First-principles data

Compound; Symmetry; experiment; Theory; Remark; Magnetic moment per atom [μB per atom]
Ba4Nb9HO16; Cmmm; -; r2SCAN; -; 0.00
Ni3Pd; P63/mmc; Ni0.75Pd0.25 (alloy, Fm-3m): saturation moment per atom = 0.59 μB; r2SCAN; -; 0.64
N₅Sb₃Sc₆; P3̄m1, #164; -; r2SCAN; -; 0.00
BrNa; F4̄3m, #216; -; r²SCAN+rVV10; -; 0.00
CoGa₃Mo₂; P4₁32, #213; -; LDA; -; 0.00
C₉CsSc₁₈; P3̄1m, #162; -; PBEsol; -; 0.00
CoGeNTh; P4/nmm, #129; -; r2SCAN; -; 0.00
BaGa₅Y₄; Cmcm, #63; -; r²SCAN+rVV10; the magnetic order is undecided; 0.07
AuO₃Se; P1̄, #2; -; optB86b-vdW; -; 0.00
Al₇Au₂₄La₁₆Pb; Fmm2, #42; -; r2SCAN; -; 0.00
NiRh₂Ti; P6₃/mmc, #194; -; r2SCAN; the magnetic order is undecided; 0.00
KCa15Sb8; P4mm; -; r²SCAN+rVV10; -; 0.04
C₂PPbS₂Ta₄; P6̄m2, #187; -; r2SCAN; -; 0.00
Mo₂N₆Nb₃Sc; P6̄, #174; -; r2SCAN; -; 0.00
TaTe2; C2/c; -; r²SCAN+D4; -; 0.00
Au₄Ba₃Mg; Cmcm, #63; -; r2SCAN; -; 0.00
Zr10ON10; R3m; -; PBEsol; -; 0.00
Ag₂₄BeF₄₈Sr₇; P1, #1; -; r2SCAN; the magnetic order is undecided; 0.07
Mo₂Na₂O₇; C2/m, #12; -; r2SCAN; -; 0.00
Ca₃SnTe₅; I4̄m2, #119; -; r2SCAN; -; 0.00
Rb5Li4CuMg2Zn3TeS9; Imm2; -; r²SCAN+rVV10; -; 0.00
Hf₂N₂Po; C2/c, #15; -; HSE06; -; 0.00
Fe13Si3; Pm-3m; -; r2SCAN; -; 1.95
Ba₂F₂HgMgP₂; P4̄m2, #115; -; r²SCAN+rVV10; -; 0.00
Li₃Mg₅O₃₂Si₂Ti₁₄; P1, #1; -; r²SCAN+U; -; 0.00
B₈Ge₂Hf₅; P6̄m2, #187; -; PBEsol; -; 0.00
LaMoO₆Sb; P1̄, #2; -; r2SCAN; -; 0.00
In2Ti3N4; P-3m1; -; LDA; -; 0.00
HfTi2TaNbC4N; Cm; -; r2SCAN; -; 0.00
As₃₆Co₁₀Fe₂Na₃; P3̄, #147; -; r2SCAN; -; 0.00
B₄HfO₈; C2/c, #15; -; HSE06; -; 0.00
Ba3LaRu2O9; P63/mmc; -; r2SCAN; -; 0.00